According to PET-MAD-S 1.6 (machine-learned potential), Al6As5Sb (space group Cm, No. 8) has an atomic volume of 24.7 Å³/atom.
According to mBEEF, LiNaS (space group P4/nmm, No. 129) has an atomic volume of 17.0 Å³/atom.
According to optB88-vdW, Ag2CdGeSeTe3 (space group Cm, No. 8) has an atomic volume of 32.1 Å³/atom.
In the lab, unstrained CaGeO3 (Pnma) shows a volume of 10.32 Å³/atom (diffraction). According to PBEsol, CaGeO3 perovskite (space group Pnma) (+0.5% uniaxial strain along [001]) has an atomic volume of 10.4 Å³/atom.
As measured, unstrained LiIO3 (P63) has a volume of 13.44 Å³/atom (diffraction). According to PBEsol, α-lithium iodate ((0001) plane strained biaxially by +0.8%) has an atomic volume of 13.0 Å³/atom.
At the PET-OMAD-S (machine-learned potential) level, O4SnZr (space group I4_1md, No. 109) shows an atomic volume of 12.5 Å³/atom.
At the r2SCAN level, Ag2Sc2S3Se (space group C2) (-1% biaxial strain in the (001) plane) shows an atomic volume of 24.9 Å³/atom.
As measured, CdO (Fm-3m) has a volume of 12.94 Å³/atom (diffraction). According to r2SCAN+D4, wurtzite cadmium(II) oxide (space group P6_3mc, No. 186) has an atomic volume of 16.0 Å³/atom.
In experiments on SnSe2 (P-3m1) at ambient pressure, the volume is 25.73 Å³/atom (diffraction). At the PET-MAD-S 1.6+D3(BJ) (machine-learned potential) level, 1T-SnSe2 (space group P-3m1) (at 2 GPa) shows an atomic volume of 24.8 Å³/atom.
At the PET-MAD-S 1.6 (machine-learned potential) level, Pb3S2Se2Sn (space group Cmmm, No. 65) (at 2 gigapascals) shows an atomic volume of 26.7 Å³/atom.
According to vdW-DF3-opt1, YGaI4 (space group C2/m) has an atomic volume of 38.8 Å³/atom.
According to PBEsol, SSe2Y2 (space group P-1, No. 2) has an atomic volume of 26.8 Å³/atom.